DFT results

* Mg2Ag3 (P42/m): r2SCAN meta-GGA magnetic moment 0.00 μB per atom
* CoSbS (P3m1): r2SCAN meta-GGA calculated band gap 0.00 eV; vs experimental value: CoSbS (Pbca): band gap = 0.69 eV (undoped, from high-temperature resistivity, Arrhenius fit of resistivity)
* CaHgSi (P63/mmc): r²SCAN+rVV10 calculated band gap 0.00 eV
* H2O (I4_1/amd, #141): r²SCAN+rVV10 formation energy -1.06 eV per atom; vs experimental value: H2O (ice, P63/mmc): formation enthalpy = -292.05 kJ/mol (298 K)
* Fe4Co2BP2 (Amm2): r2SCAN meta-GGA magnetic moment 1.09 μB per atom
* cobalt vanadium oxide (CoVO3) (Cc, #9): r²SCAN+U formation energy -1.96 eV per atom
* lanthanum manganese rhodium oxide (La2MnRhO6) (P2_1/c, #14): DFT (PBE) largest atomic moment 2.93 μB, magnetisation 0.37 T, size of the spin polarisation at Fermi level 100 %, lead of parallel spins over the best other order 1 meV per magnetic atom; vs experimental value: LaRh0.5Mn0.5O3 (perovskite, partially B-site disordered, Pnma): saturation moment per atom = 0.34 μB (film, 10 K, SQUID magnetometry)
* Si2Br5 (P-1, #2): r²SCAN+D4 formation energy -0.61 eV per atom
* potassium barium lead germanide (KBa4PbGe2) (I4/mcm, #140): r2SCAN meta-GGA calculated band gap 0.00 eV
* Ca3SbN (Pm-3m, #221): r2SCAN meta-GGA density 3.74 g/cm³, cohesive energy 4.02 eV/atom
* TiP2O7 (R-3): r²SCAN+rVV10 volume 13.4 Å³ per atom
* kyanite (Al2SiO5): r²SCAN0 volume 9.0 Å³ per atom; vs experimental value: volume = 9.17 Å³/atom (diffraction)
* RbCoF4 (P4/mmm): HSE06 hybrid DFT magnetic moment 0.00 μB per atom
* uranium beryllium boride (U2BeB) (Cm, #8): DFT (PBE) volume 14.5 Å³ per atom
* NaNi2TeO6 (Ama2): r²SCAN+rVV10 density 4.77 g/cm³, energy above competing phases 44 meV/atom, cohesive energy 4.36 eV/atom
* AgLiB2O4 (P-1, #2): r²SCAN+rVV10 density 4.00 g/cm³, energy above competing phases 86 meV/atom, cohesive energy 5.67 eV/atom